{"formula": "In3MoZr4", "sg": "P4/mmm", "case": "Mo_Zr (q = 0) defect (12-fold site), supercell size: 32 atoms", "xc": "DFT (r2SCAN)", "density of states within about 0.4 eV of the Fermi level [states/eV per atom]": 0.628}
{"formula": "Al4PAs3", "sg": "I-42m", "xc": "DD-r2SCANH", "calculated widest gap near the Fermi level [eV]": 2.270, "calculated gap between filled and empty levels [eV]": 2.270}
{"formula": "In3GaSb4", "sg": "I-42m", "xc": "hybrid DFT (HSE06)", "calculated widest gap near the Fermi level [eV]": 0.405, "calculated gap between filled and empty levels [eV]": 0.405}
{"formula": "Ta2NbCN2", "sg": "P3m1", "case": "W substituting for Nb, 1 in 4", "xc": "DFT-PBEsol", "density of states within about 0.4 eV of the Fermi level [states/eV per atom]": 0.366}
{"formula": "VRu2Ga", "sg": "Fm-3m", "case": "neutral Ga-on-V antisite, 32-atom cell", "xc": "DFT (r2SCAN)", "density of states within about 0.4 eV of the Fermi level [states/eV per atom]": 0.320}
{"formula": "Ni5Ru4V4", "sg": "I4/m", "xc": "DFT-PBEsol", "bulk modulus [GPa]": 251}
{"formula": "Mg3N2", "sg": "Ia-3", "case": "Cd_Mg defect, 1 in every 24 substituted", "xc": "hybrid DFT (HSE06)", "calculated widest gap near the Fermi level [eV]": 2.508, "calculated gap between filled and empty levels [eV]": 2.508, "experiment": "undoped Mg3N2 (anti-bixbyite, Ia-3): band gap = 2.8 eV"}
{"formula": "Rh3Ta2(010)", "sg": "Fdd2", "case": "t_film = 13.1 Å", "xc": "r2SCAN+SOC", "density of states within about 0.2 eV of the Fermi level [states/eV per atom]": 0.835}
{"formula": "RhAuSn2", "sg": "P-3m1", "case": "(11-20) surface, 10.4 Å film", "xc": "hybrid DFT (HSE06)", "work function [eV]": 4.55}
{"formula": "Sc4Y(110)", "sg": "I4/mmm", "case": "t_film = 9.3 Å", "xc": "DFT (r2SCAN)", "surface energy [J/m2]": 1.14}
{"formula": "Mo2W5Nb", "sg": "C2/m", "case": "Nb_W (q = 0) defect (next to 2 Nb and 6 W), supercell size: 24 atoms, reference: pure elements", "xc": "DFT (LDA)", "remark": "doubtful: it includes the strain energy of another functional's geometry", "defect formation energy [eV]": -0.26}
{"formula": "Cu4TiMg", "sg": "F-43m", "xc": "TM", "density of states within about 0.4 eV of the Fermi level [states/eV per atom]": 0.666}
{"formula": "PtSrBaGe(11-20)", "sg": "R3m", "case": "t_film = 11.0 Å", "xc": "hybrid DFT (HSE06)", "remark": "doubtful: it includes the strain energy of another functional's geometry", "surface energy [J/m2]": 0.59}
{"formula": "Au6ZrMg", "sg": "C2/m", "case": "V_Au (q = 0) defect (next to 8 Au, 2 Mg and 2 Zr), supercell size: 32 atoms, reference: pure elements", "xc": "TM", "remark": "doubtful: it includes the strain energy of another functional's geometry", "defect formation energy [eV]": 1.60}
{"formula": "MnCa2I6", "sg": "R-3", "case": "atomically thin sheet, 1L nanosheet", "xc": "HISS", "largest spin moment on one atom [μB]": 4.753}
{"formula": "AlGa3N4", "sg": "I-42m", "case": "V_Ga (q = 0) defect (site 2 of 2), supercell size: 32 atoms", "xc": "hybrid DFT (HSE06)", "calculated widest gap near the Fermi level [eV]": 1.776, "calculated gap between filled and empty levels [eV]": 0.000, "experiment": "AlGa3N4 (alloy, P63mc): band gap = 3.95 eV (film, 106 nm, 300 K, spectroscopic ellipsometry)"}
{"formula": "AlAsSe3", "sg": "C2/m", "case": "V_Al (q = 0) defect, supercell size: 30 atoms", "xc": "r2SCAN+D3(BJ)", "mean outward shift of the defect site's first shell of neighbours [Å]": 0.266, "largest shift of a host atom [Å]": 0.812}
{"formula": "PtNi2I9", "sg": "P3", "xc": "DFT-PBEsol", "density of states within about 0.4 eV of the Fermi level [states/eV per atom]": 0.931, "spin polarisation near the Fermi level [%]": -8.08, "largest spin moment on one atom [μB]": 0.635}
{"formula": "Au2Pd2Mo", "sg": "P-3m1", "xc": "DFT-PBEsol", "elastic constant C33 [GPa]": 287.6, "elastic constant C44 [GPa]": 35.13, "Poisson's ratio (Hill average)": 0.410, "longitudinal speed of sound in a polycrystal [km/s]": 4.091, "transverse speed of sound in a polycrystal [km/s]": 1.598, "elastic Debye temperature [K]": 215.5}
{"formula": "Ga3Pd4Ge", "sg": "R3", "case": "B_i (q = 0) defect, supercell size: 32 atoms, reference: pure elements", "xc": "DFT (r2SCAN)", "defect formation energy [eV]": 2.90}
{"formula": "NiLi2O3", "sg": "C2/m", "case": "Cu_Ni defect, 1 in every 8 substituted", "xc": "TASK", "net spin moment of the cell [μB]": 0.983, "largest spin moment on one atom [μB]": 0.413}
{"formula": "Li2SrAsH", "sg": "Cmcm", "case": "(100) surface, 6.3 Å film", "xc": "SG4", "ionization energy [eV]": 3.83}
{"formula": "Mg2SnSiN4", "sg": "P2221", "case": "neutral Si vacancy, 32-atom cell", "xc": "hybrid DFT (HSE06)", "mean outward shift of the defect site's first shell of neighbours [Å]": 0.403, "largest shift of a host atom [Å]": 0.413}
{"formula": "GaNiY(010)", "sg": "Pnma", "case": "t_film = 6.4 Å", "xc": "DFT-PBEsol", "density of states within about 0.2 eV of the Fermi level [states/eV per atom]": 0.912}
{"formula": "TiAl7", "sg": "C2/m", "case": "neutral Ti interstitial, 32-atom cell", "xc": "optB86b-vdW", "density of states within about 0.4 eV of the Fermi level [states/eV per atom]": 0.504}
{"formula": "Ru2Sr2As2N", "sg": "C2/m", "case": "Sb_As defect, 1 in every 8 substituted", "xc": "rev-vdW-DF2", "remark": "doubtful: it includes the strain energy of another functional's geometry", "substitution energy [eV]": 0.76}
{"formula": "TlLi2Cl3", "case": "slab cut parallel to the (010) plane, roughly 8 angstroms thick, using the ordered phase's crystallographic axes", "xc": "DFT (LDA)", "ionization energy [eV]": 6.37}
{"formula": "Ga2AlLi3O6", "sg": "C2/m", "case": "Al_Ga (q = 0) defect, supercell size: 36 atoms", "xc": "PBEsol+D3", "calculated widest gap near the Fermi level [eV]": 4.658, "calculated gap between filled and empty levels [eV]": 4.658}
{"formula": "orthorhombic InAgS2(100)", "case": "t_film = 7.0 Å", "xc": "DFT (r2SCAN)", "electron affinity [eV]": 4.52}
{"formula": "HfSn2Se6", "case": "Ta substituting for Hf in a sheet, 1 in 4", "xc": "DFT (LDA)", "remark": "doubtful", "work function [eV]": 6.02}
{"formula": "AlZn2CaSi", "sg": "I-4m2", "case": "Zn_Al (q = 0) defect, supercell size: 25 atoms, reference: pure elements", "xc": "DFT (LDA)", "remark": "doubtful: it includes the strain energy of another functional's geometry", "defect formation energy [eV]": 0.14}
{"formula": "Sb2S3", "case": "V_S (q = 0) defect (site 2 of 3) in a sheet, supercell size: 30 atoms", "xc": "DFT-PBEsol", "electron affinity [eV]": 4.00}